{"compound": "intermetallic GdY5Ag4Al2", "space_group": "I4/mmm, #139", "method": "SevenNet-0 (machine-learned potential)", "volume [Å³ per atom]": 24.3}
{"compound": "intermetallic TaZrCrMo3", "space_group": "R3m, #160", "system": "constrained to the HfZrCrMo3 lattice", "method": "PBEsol", "remark": "without LO-TO splitting", "highest zone-center phonon [cm⁻¹]": 345}
{"compound": "TaNiGa", "space_group": "F-43m", "system": "-1% biaxial strain in the (001) plane", "method": "B1WC", "theoretical smallest direct gap [eV]": 0.641, "energy relative to the unstrained cell [meV/atom]": 3.679, "mean in-plane stress, positive in tension [GPa]": -3.598}
{"compound": "yttrium tungsten oxide Y2W2O9", "space_group": "P-1, #2", "system": "constrained to the La2W2O9 lattice", "method": "HSE06", "theoretical band gap [eV]": 4.42}
{"compound": "Ca4AsSeSCl", "space_group": "I-4m2, #119", "system": "[100] axis strained uniaxially by +0.5%", "method": "r²SCAN", "lowest optical phonon at the zone centre (negative if imaginary) [cm⁻¹]": 94.23, "mean electronic relative permittivity": 5.245, "long-wavelength refractive index (mean over directions)": 2.290}
{"compound": "Ba2Au4ZnGaIn2", "space_group": "C222, #21", "system": "-1% isotropic strain within the (001) plane", "method": "HSE12s", "density of states within about 0.2 eV of the Fermi level [states/eV per atom]": 0.504, "energy relative to the unstrained cell [meV/atom]": 0.407, "mean in-plane stress, positive in tension [GPa]": -0.400}
{"compound": "LGSe", "space_group": "I-42d, #122", "method": "r2SCAN+D3(BJ)-ATM", "formation energy [eV per atom]": -1.06}
{"compound": "orthorhombic calcium zirconium oxide", "method": "HSE03", "theoretical smallest direct gap [eV]": 5.383}
{"compound": "scandium sesquisulfide", "space_group": "R-3c, #167", "method": "PBEsol", "volume [Å³ per atom]": 20.6}
{"compound": "ordered Ge0.5SiSn0.5C", "space_group": "P3m1, #156", "system": "sheared by +3.6% between the [1-100] and [11-20] axes", "method": "r2SCAN+D3(BJ)", "theoretical band gap [eV]": 0.00}
{"compound": "tetragonal BaO2", "space_group": "I4/mmm", "method": "r²SCAN", "volume [Å³ per atom]": 16.6, "experiment": "volume = 16.52 Å³/atom (diffraction)"}
{"compound": "potassium cobalt sulfide KCoS2", "space_group": "R3m, #160", "method": "HSE06", "volume [Å³ per atom]": 18.3}